Simulation summary

LDA run on In6GaN7 (#148) (remark: doubtful: it includes the strain energy of another functional's geometry) finished: enthalpy of formation = -0.04 eV per atom
PBEsol run on AuBiAs (P213) finished: enthalpy of formation = -0.02 eV per atom
HSE06 run on wolframite-type magnesium molybdate (#13) finished: enthalpy of formation = -2.28 eV per atom [measured: MgMoO4 (C2/m): formation enthalpy -1400 kJ/mol (298 K, Kubaschewski's thermochemical tables)]
r2SCAN+SOC run on Sc2Pd2Ga (#71) (remark: doubtful: it includes the strain energy of another functional's geometry) finished: enthalpy of formation = -0.86 eV per atom
PBEsol run on Al5N3As2 (#5) finished: enthalpy of formation = -0.82 eV per atom
PBEsol run on Ti8Ni2CuAg (#139) finished: enthalpy of formation = -0.20 eV per atom
r2SCAN run on ordered Cd0.25Zn0.5Hg0.25S0.75Se0.25 (#1) (remark: doubtful: it includes the strain energy of another functional's geometry) finished: enthalpy of formation = -0.68 eV per atom
r2SCAN run on Ca8Pd6CuAg (#42) finished: enthalpy of formation = -0.57 eV per atom
r2SCAN run on Rb2CrCl4 (rubidium tetrachlorochromate(II)) (#139) finished: enthalpy of formation = -1.93 eV per atom
r2SCAN run on Ag2Ga2S3O (C2) finished: enthalpy of formation = -0.79 eV per atom
PET-MAD-S 1.6 (machine-learned potential) run on ZrSe3 (P21/m), sheet, 1 layer (remark: doubtful: it includes the strain energy of another functional's geometry) finished: enthalpy of formation = -1.23 eV per atom
HSE06 run on Cs2OsO4 (I-42m) finished: enthalpy of formation = -1.29 eV per atom
optPBE-vdW run on La2Co3Ir3Rh4 (#44) (remark: doubtful: it includes the strain energy of another functional's geometry) finished: enthalpy of formation = -0.24 eV per atom
HSE06 run on Li3CuCl4 (#160) finished: enthalpy of formation = -1.64 eV per atom
r2SCAN run on In6NP3As2 (Cm) (remark: doubtful: it includes the strain energy of another functional's geometry) finished: enthalpy of formation = -0.23 eV per atom
PBEsol run on CaPd2Zn2 (#139) finished: enthalpy of formation = -0.55 eV per atom
r2SCAN run on CaWO4 (I41/a) finished: enthalpy of formation = -2.87 eV per atom [measured: formation enthalpy -1645.2 kJ/mol, or -2.8419 eV/atom (scheelite, 298.15 K)]
rVV10 run on PtInF6 (#12) finished: enthalpy of formation = -1.81 eV per atom
PBEsol run on MgCu2Zn3O6 (P31m) finished: enthalpy of formation = -1.27 eV per atom
PET-OMAD-S+D3(BJ) (machine-learned potential) run on W2MoSe4Te2 (#8) finished: enthalpy of formation = -0.44 eV per atom
optB88-vdW run on MoPdRh7 (Imm2) (remark: doubtful: it includes the strain energy of another functional's geometry) finished: enthalpy of formation = -0.11 eV per atom
optPBE-vdW run on Mo3Ga4 (#71) (remark: doubtful: it includes the strain energy of another functional's geometry) finished: enthalpy of formation = 0.12 eV per atom
PBEsol run on Hg4Mg8TeS7Se4 (P3m1) finished: enthalpy of formation = -0.92 eV per atom
PET-OMAD-S (machine-learned potential) run on Ta3VW4 (#123) finished: enthalpy of formation = -0.06 eV per atom